DFT results

Task: estimate the DFT-PBEsol result for a two-dimensional structure of AlGaIn4Se6.
Answer: formation energy -0.5 eV/atom

Task: estimate the HSE03 result for a Si_Al center in a sheet of AlCl3 (1/8 substitution).
Answer: ionization energy 5.7 eV

Task: estimate the MS2 result for a two-dimensional structure of germanane (GeH) [P-3m1] (1-layer).
Answer: electron affinity 3.3 eV

Q: What does DFT-PBEsol give for a (11-20)-oriented CrSe2Ti surface [P-3m1] (5.4 Å slab)?
A: The density of states at the Fermi level is 0.384 states/eV per atom, the spin polarisation near the Fermi level is 58.06 % and the largest spin moment on one atom is 3.340 μB.

Q: What does DFT-PBEsol give for a Cd_Al center (next to 7 Al and 5 Ni) in Al5Ni3 [C2/m] (1/20 substitution)?
A: The substitution energy is 1.1 eV.

Q: What does optB86b-vdW give for a (11-20)-oriented CoRh surface [R-3m] (7.8 Å slab)?
A: The net magnetic moment is 1.1 μB/atom.

Q: What does DFT-PBE give for N2NbTi [P-6m2]?
A: The formation energy is -1.3 eV/atom.

Task: estimate the DFT-PBE result for Al2InN6Sc3 [Cm].
Answer: mean electron effective mass 0.35 m_e

Q: What does DFT-PBEsol give for a (11-20)-oriented As3Mg2Sn2 surface [R3m] (8.1 Å slab)?
A: The electron affinity is 3.7 eV.

Q: What does PET-OMAD-S (machine-learned potential) give for A15 AuNb3?
A: The volume is 17 Å³/atom.
Experiment gives it a volume of 17.73 Å³/atom (diffraction).

Q: What does DFT-r2SCAN give for BiNaO6Ti2 [R3]?
A: The theoretical widest gap near the Fermi level is 3.102 eV and the theoretical gap between filled and empty levels is 3.102 eV.
In experiments on BiNaO6Ti2 (alloy, R3c), the band gap is 3.26 eV (diffuse reflectance).

Q: What does DFT-r2SCAN give for InGa3O6 [R3]?
A: The volume is 10 Å³/atom.

Q: What does PET-MAD-S 1.6 (machine-learned potential) give for Ge3HfN8SiSn [Pm]?
A: The formation energy is -0.5 eV/atom.

Q: What does DFT (LDA) give for the (100) surface of YAgTe2 [P-421m] (10.4 Å film) (remark: doubtful: it includes the strain energy of another functional's geometry)?
A: The surface energy is 0.7 J/m2.

Q: What does DFT-PBEsol give for GeNbSb [P4/nmm]?
A: The lattice constant a is 3.694 Å and the lattice constant c is 8.187 Å.

Q: What does DFT-r2SCAN give for a Se_Cl center (next to 2 Li and 4 Na) in Cl8Li2MnNa4 [I4/mmm] (1/16 substitution) (remark: doubtful: the moment doesn't fit the electron count, so bands are partly filled on this k-mesh)?
A: The theoretical widest gap near the Fermi level is 3.421 eV and the theoretical gap between filled and empty levels is 0.000 eV.